Computed values

PET-OMat-S (machine-learned potential) predicts that the Ta-Rh-Al compound Ta2RhAl5 in P4/mmm, No. 123 has a stiffness matrix element C44 of 68.13 GPa, a Poisson's ratio from the Hill-averaged bulk and shear moduli of 0.305, a polycrystalline longitudinal sound velocity of 5.381 km/s, a shear sound speed (polycrystalline) of 2.852 km/s and a Debye temperature derived from elastic moduli of 376.9 K.

PBEsol gives ordered Si0.5Sn0.5 in P-6m2, No. 187 (-1.6% biaxial strain in the (0001) plane) a stiffness matrix element C44 of 26.96 GPa, an energy difference ΔE with respect to the unstrained lattice of 6.749 meV atom⁻¹, a mean biaxial stress (tension positive) of -2.508 GPa, a Poisson's ratio from the Hill-averaged bulk and shear moduli of 0.279, a polycrystalline longitudinal sound velocity of 5.001 km/s and a shear sound speed (polycrystalline) of 2.770 km/s.

PET-OMAD-S (machine-learned potential) gives AgGaTe2 in I-42d a stiffness matrix element C44 of 23.33 GPa, a Poisson's ratio from the Hill-averaged bulk and shear moduli of 0.332, a polycrystalline longitudinal sound velocity of 3.397 km/s, a shear sound speed (polycrystalline) of 1.702 km/s and a Debye temperature derived from elastic moduli of 182.9 K. In the lab, AgGaTe2 (I-42d) shows a longitudinal speed of sound of 2.99 km/s and a Debye temperature of 212 K (chalcopyrite).

PET-MAD-S 1.6 (machine-learned potential) predicts that Si5 Sn1 in R32, No. 155 has a stiffness matrix element C44 of 20.86 GPa, a Poisson's ratio from the Hill-averaged bulk and shear moduli of 0.393, a polycrystalline longitudinal sound velocity of 4.602 km/s, a shear sound speed (polycrystalline) of 1.931 km/s and a Debye temperature derived from elastic moduli of 249.8 K.